DFT results

Calculations on ordered Zn0.25Cd0.75Se (P-43m) with WC yield a bulk modulus of 58 GPa. Calculations on Ni3PtGeSi3 (Pm) with PET-OMat-S (machine-learned potential) yield a bulk modulus of 157 GPa. Calculations on CdZnSSe (P3m1) with PBEsol yield a bulk modulus of 63 GPa. Calculations on O3-CoNaO2 with LDA yield a bulk modulus of 169 GPa. Calculations on Co3MgO4 (P3m1) with rigid-ion Morse (force field) (remark: not the ground state) yield a bulk modulus of 117 GPa. With MACE-MPA-0 (machine-learned potential), we obtain for AlMnLa2O6 (P4/mmm) a bulk modulus of 174 GPa. With MACE-MPA-0 (machine-learned potential), we obtain for Al4Rh (R-3m) a bulk modulus of 93 GPa. Calculations on Ni3Pt3Fe2 (Pmm2) with PET-OMat-S (machine-learned potential) yield a bulk modulus of 144 GPa. When ZnAu (Pm-3m) is measured, the bulk modulus is 122 GPa (neutron scattering in a pressure cell). Calculations on B2 ZnAu (Pm-3m) with PBEsol yield a bulk modulus of 142 GPa. In the lab, MnTe (F-43m) shows a bulk modulus of 37 GPa (film, from Brillouin-scattering elastic constants). Calculations on MnTe (P63/mmc) with r²SCAN yield a bulk modulus of 53 GPa. Calculations on HfZr2CN2 (I4/mmm) with SevenNet-l3i5 (machine-learned potential) yield a bulk modulus of 250 GPa. With r²SCAN, we obtain for MgKCsSe2 (P-4m2) a bulk modulus of 26 GPa.